Formula  Space group  Case  Functional  Remark  Calculated smallest valence-to-conduction band gap at the same k-point [eV]  measured
lithium fluoride (LiF)  -  (001) in-plane biaxial strain of -0.5%  GW (G0W0 from PBE)  -  13.35  unstrained LiF (Fm-3m): band gap 14.2 eV (bulk)
spinel cadmium dichromium tetraoxide  No. 227  opposite spins on successive (001) layers  r2SCAN  -  2.149  -
In$_{3}$GaSe$_{3}$S  No. 156  (0001) in-plane biaxial strain of -1%  LDA  -  0.364  -
CuPt-ordered Ga$_{2}$PAs  -  uniaxial strain ∥ [11$\bar{2}$0]: +2%  PBE0@PBE  -  1.950  GaP0.5As0.5 (alloy, F-43m): smallest direct gap 2.04 eV (polycrystal, 1e+17 carriers per cm³, 300 K, electroreflectance)
diantimony trisulfide (Sb$_{2}$S$_{3}$)  -  2D slab, constrained to the Sb$_{2}$Se$_{3}$ lattice  HSE06@PBE  -  1.539  -
Cd$_{5}$S$_{4}$Se  No. 119  -  SCAN  -  1.337  -
Na$_{2}$Cd$_{3}$Te$_{4}$  No. 215  -  LDA  -  0.899  -
lutetium orthotantalate (LuTaO$_{4}$)  No. 115  -  GW (G0W0 from PBE)  doubtful  3.256  -
w-BN  P63mc  -  HSE06  -  9.991  BN (hexagonal (layered), P63/mmc): smallest direct gap 6.42 eV (film, 300 K, photocurrent excitation spectroscopy)
trigonal Se  P3221  -2% biaxial strain in the (0001) plane  LDA  -  0.212  unstrained Se (P3221): smallest direct gap 1.95 eV (at an unstated temperature)
silicon(IV) selenide (SiSe$_{2}$)  No. 164  -  HSE06  -  1.840  -
aluminium thiophosphate (AlPS$_{4}$)  No. 23  (001) in-plane biaxial strain of +2.4%  LDA  doubtful: it relaxed to a cell whose proportions differ from the given one's by over 8%  1.984  -
columbite titanium(IV) oxide  -  -  mBJ  -  3.417  TiO2 (anatase, I41/amd): smallest direct gap 3.98 eV (experiment quoted from earlier work)
Si2SSe3  C2  -  HSE06+D3(BJ)  -  3.451  -
Mg$_{2}$SSe  No. 115  uniaxial [001] strain of +1.6%, laterally clamped  PBE0  -  4.438  -
NaLiNb2O6  R3  -1.5% uniaxial strain along [0001]  PBE  -  3.242  -
BiSb$_{3}$Se$_{6}$  -  2D slab  HSE06@PBE  -  1.348  -
indium monoarsenide (InAs)  -  uniaxial strain ∥ [111]: +1.5%  HSE06  -  0.301  unstrained InAs (zinc blende, F-43m): band gap 0.42 eV
ZnSiN2  R3m  -1% biaxial strain in the (0001) plane  optB88-vdW  -  0.843  -
1T-stannic sulfide  -  shear strain of +1.5% between the [11$\bar{2}$0] and [0001] directions  HSE06@PBE  -  2.587  unstrained SnS2 (CdI2 type, P-3m1): smallest direct gap 2.88 eV (single crystal, forbidden direct transitions, optical absorption)
In6NAs5  P3m1  -  B3LYP  doubtful: the run may have ended in a false, metastable or unconverged electronic or spin state  0.465  -
Zr$_{2}$S$_{3}$Se  -  2D slab  PBEsol  -  0.741  -
Ba$_{2}$CeSnO$_{6}$  No. 123  -  HSE06  -  4.315  -
NaInTe$_{2}$  No. 140  -  HSE06@PBE  -  1.492  -